First-principles data

Task: estimate the revPBE result for InGaAsSb (R3m).
Answer: calculated bandgap 0.00 eV

Task: estimate the MACE-MPA-0 (machine-learned potential) result for HfZr2TiSi8 (Amm2).
Answer: B0 143 GPa

Q: What does PBE give for modderite (CoAs) (biaxially strained by +3% in the (001) plane, cell otherwise fixed)?
A: The density of states N(E) averaged over approximately EF ± 0.2 eV is 0.592 states/eV per atom, the spin polarization around the Fermi energy is 15.70 %, the largest single-site spin moment (m_max) is 0.278 Bohr magnetons and the mean in-plane stress (negative in compression) is 9.697 GPa.

Q: What does PET-OMat-S+D3(BJ) (machine-learned potential) give for beta-Sn3N4 (biaxially strained by -1% in the (11-20) plane)?
A: The E(ε) − E(0) is 1.737 meV/atom and the mean in-plane stress (negative in compression) is -1.672 GPa.

Q: What does MACE-MPA-0 (machine-learned potential) give for HgZn4S3Se2 (R3m)?
A: The formation enthalpy is -0.62 eV per atom.

Q: What does SevenNet-0+D3(BJ) (machine-learned potential) give for Cu2InAlO4 (P2/m) (under uniaxial strain of -0.75% in the [010] direction)?
A: The E(ε) − E(0) is 0.300 meV/atom and the uniaxial stress σ (positive in tension) is -1.094 GPa.

Q: What does PBEsol give for Mg3CdF8 (Cmmm) (under uniaxial strain of +3% in the [100] direction)?
A: The calculated bandgap is 4.78 eV.

Task: estimate the non-SCC DFTB (tight binding) result for β-quartz SiO2 (at a pressure of 9 GPa).
Answer: mean atomic volume 12.3 Å3/atom
In the lab, SiO2 (P6222) at ambient pressure shows a volume of 13.23 Å³/atom (diffraction).

Q: What does PBEsol give for a sheet of GaAlTe2?
A: The calculated Eg (direct) is 2.227 eV.

Q: What does PBE give for HfO2 (P42/nmc)?
A: The unit-cell parameter a is 3.603 Å, the unit cell dimension c is 5.241 Å, the density is 10.28 g/cc, the average nearest-neighbor distance is 2.074 Å, the min. O–1NN distance is 2.074 Å and the d_max from O to its first coordination shell is 2.074 Å.
Experimentally, HfO2 (phase not stated) has a density of 10.2 g/cm³.

Task: estimate the PBE result for InGaAl2Sb4 (P-42m).
Answer: Voigt–Reuss–Hill shear modulus 26.08 GPa, Young's modulus E in the Hill approximation 65.55 GPa, single-crystal elastic constant C11 69.86 GPa, single-crystal elastic constant C12 32.94 GPa and single-crystal elastic constant C13 32.51 GPa

Task: estimate the r2SCAN result for YScTaNbO8 (P2) (under uniaxial strain of -1.2% in the [001] direction).
Answer: unit-cell parameter a 5.011 Å, unit-cell edge length b 5.668 Å, unit cell dimension c 5.120 Å, density 6.126 g/cc, average nearest-neighbor distance 1.957 Å and min. O–1NN distance 1.869 Å